DFT results

[r²SCAN] MgHf2N (C2/m, No. 12): ΔH_f = -0.98 eV atom⁻¹
[rigid-ion Morse (force field)] Ba3ZrTi2O9 (Amm2, No. 38), (001) biaxial strain, ε = +0.5%: strain energy E_s = 0.704 meV/atom, average of the two in-plane principal stresses (tension taken as positive) = 1.682 GPa
[PBEsol] TiVIr6 (P-6m2, No. 187), under 20 GPa: theoretical bandgap = 0.00 eV
[HSE06] RuCoNi2Si8 (R-3m): volume = 13.2 Å3/atom
[PBEsol] Ca2CuO3 (dicalcium cuprate) (Immm, No. 71): ΔH_f = -2.28 eV atom⁻¹
[HSE06] CaPtO3 (Cmcm), +0.75% shear strain between [100] and [010]: theoretical bandgap = 3.02 eV
[AM05] Zr6WPd (I4/mmm, No. 139): electronic DOS in a window of about ±0.2 eV centered on the Fermi energy = 1.207 states/eV per atom
[OFR2] PtTa2Te6 (C2/m, No. 12), under 1 GPa: electronic DOS in a window of about ±0.2 eV centered on the Fermi energy = 0.439 states/eV per atom
[PBEsol] Fe2NiIrGe8 (Immm): net magnetic moment μ = 0.12 Bohr magnetons per atom
[AM05] Ge6Se5Te (C2/m, No. 12), under 8 GPa: theoretical bandgap = 0.00 eV
[PET-OMat-S (machine-learned potential)] LiFeF6 (R-3, No. 148): volume = 15.1 Å3/atom
[HSE06+D3] TiSn2S3Se3 (R3): a-axis length = 6.370 Å, length of lattice vector c = 18.52 Å, calculated density = 4.734 g/cm³, average nearest-neighbor distance = 2.519 Å, shortest Se–X distance (X in the first shell) = 2.636 Å, d_max from Se to its first coordination shell = 2.665 Å
[r²SCAN] Nb5Mn (P4/mmm, No. 123), +2% [100] uniaxial strain: length of lattice vector c = 9.770 Å, calculated density = 8.546 g/cm³, average nearest-neighbor distance = 2.767 Å, shortest Mn–X distance (X in the first shell) = 2.713 Å, d_max from Mn to its first coordination shell = 2.713 Å, ⟨ε_⊥⟩ = -0.693 %
[HSE06] Zr2V2C3N (R-3m), on the lattice of Ti2V2C3N: theoretical bandgap = 0.00 eV
[r2SCAN+rVV10] SrGeOSe2 (P212121, No. 19): ΔH_f = -1.66 eV atom⁻¹
[PET-OMat-S (machine-learned potential)] Cs3RuO4 (I4/mmm): polycrystalline shear modulus in the Voigt-Reuss-Hill approximation = 9.07 GPa, Young's modulus E in the Hill approximation = 24.61 GPa, second-order elastic constant C11 = 59.37 GPa, second-order elastic constant C12 = 28.51 GPa, second-order elastic constant C13 = 17.38 GPa, second-order elastic constant C33 = 31.13 GPa
[PBEsol] ZnHfO3 (R-3, No. 148): volume = 11.4 Å3/atom
[PET-OMat-S (machine-learned potential)] Sc4AgMg2In (R-3m, No. 166): ΔH_f = -0.21 eV atom⁻¹
[HSE06] ordered Mg0.5Hg0.5S (C2/c, No. 15): theoretical bandgap = 2.89 eV
[r²SCAN] ordered CdSi0.5Ge0.5O3 (R3, No. 146): theoretical bandgap = 2.66 eV
[PBEsol+SOC] GdAlH6 (R-3m, No. 166), at the lattice parameters of PrAlH6: net magnetic moment μ = 0.87 Bohr magnetons per atom
[r²SCAN] RuCuAl4 (C2/m), +3% uniaxial strain along [100], other dimensions held (remark: doubtful): strain energy E_s = 9.701 meV/atom
[HSE12s] Sr2Ca4SeTe5 (C2/m, No. 12), -2% [010] uniaxial strain: theoretical bandgap = 2.30 eV
[PBEsol] CuMn2GeO6 (R3, No. 146): volume = 9.6 Å3/atom
[r²SCAN] BaRhCoSnSi (Imm2, No. 44), at the lattice parameters of SrRhCoSnSi: electronic DOS in a window of about ±0.2 eV centered on the Fermi energy = 0.399 states/eV per atom
[HSE06] chalcopyrite ZnSnP2 (I-42d), -1% biaxial strain in the (001) plane: strain component in the direction normal to (001) = 0.949 %
[PBEsol] ordered TiTa0.5Nb0.5Co6 (P4/mmm, No. 123), +1.6% [100] uniaxial strain: electronic DOS in a window of about ±0.4 eV centered on the Fermi energy = 1.264 states/eV per atom, strain energy E_s = 1.920 meV/atom, stress along the uniaxial loading direction (positive for tension) = 3.609 GPa
[revTPSS] YTiH6 (Fm-3m, No. 225): theoretical bandgap = 0.00 eV
[G0W0+BSE] Pb2ZrTiO6 (P4/mmm): R at 589 nm = 20.30 %, index of refraction at 589 nm = 2.640 [observed: PbZr0.5Ti0.5O3 (alloy, P4mm): refractive index = 2.54 (film, ellipsometry at 633 nm)]
[HSE06] NaLiZnO2 (P3m1, No. 156), -3.6% [0001] uniaxial strain: a-axis length = 3.310 Å, length of lattice vector c = 5.612 Å, calculated density = 3.970 g/cm³, average nearest-neighbor distance = 2.043 Å, shortest O–X distance (X in the first shell) = 1.934 Å, d_max from O to its first coordination shell = 2.014 Å
[r²SCAN] Cs2BaCd2Se4 (C2/m, No. 12) (remark: doubtful): orientationally averaged effective hole mass (harmonic average) = 1.119 m₀
[MACE-MPA-0 (machine-learned potential)] Ag5Au2 (I4/mmm, No. 139): bulk modulus K = 93 GPa